| crystal | symmetry | case | method | remark | result | measured |
|---|---|---|---|---|---|---|
| SrTa2O3(BO3)2 | R32 | - | PBEsol, harmonic | - | lowest non-acoustic phonon frequency at Γ using the PBEsol functional (negative values denote imaginary modes) 88 1/cm; GGA-PBEsol frequency of the top Gamma-point phonon excluding the LO shift 1212 1/cm; ω_max (PBEsol phonons) 1325 1/cm; mean vibrational frequency calculated with the PBEsol functional 466 1/cm; ratio of upper to lower edge frequency of the lowest phonon band gap (PBEsol, 1 if no gap) 1.23; zero-point vibrational energy calculated with PBEsol 86.6 meV per atom | - |
| ThTiAsH | P4/nmm | - | PBEsol | - | calculated density 8.82 g cm⁻³; total density of states (TDOS) at E_F 0.56 per eV per atom | - |
| V | P6/mmm | no spin | PBE | - | ΔH_f 0.11 eV/atom | - |
| Pr₃TiBi₅ | P6₃/mcm | - | r2SCAN+rVV10 | - | ΔH_f -0.87 eV/atom | - |
| MgAl2S4 | Pc | - | an optimally tuned hybrid | - | computed energy gap 5.95 eV | MgAl2S4 (Pnma): band gap = 4.14 eV (single crystal, 300 K, optical energy gap) |
| BaEuSc₂O₅ | P4/mmm | - | PBE | - | maximum local magnetic moment 6.53 μ_B; volume magnetization μ_0M 0.00 T; abs(P(E_F)) 0.0 %; E(lowest non-FM order) − E(FM) -1 meV per magnetic atom | - |
| Cl₂O₃ | P2₁2₁2₁ | - | r2SCAN+D4 | - | net magnetization 0.00 μ_B/atom | - |
| Ba₂MnSbO₆ | R3̄m | - | PBE+U | - | atomic volume 15.1 Å^3/atom | - |
| LiAgGa₂S₄ | I4̄ | - | PBE | - | ΔH_f -0.78 eV/atom | - |
| CsFe₂Zn₂As₃ | P4mm | - | r2SCAN | - | net magnetization 0.00 μ_B/atom | - |
| Na2Fe3As4 | Ibam | - | r2SCAN | the magnetic order is undecided | maximum local magnetic moment 2.89 μ_B; volume magnetization μ_0M 0.23 T; abs(P(E_F)) 41 %; E(lowest non-FM order) − E(FM) -133 meV per magnetic atom | - |
| Li2HgCdO2BrCl | Pmma | - | PBE | - | net magnetization 0.00 μ_B/atom | - |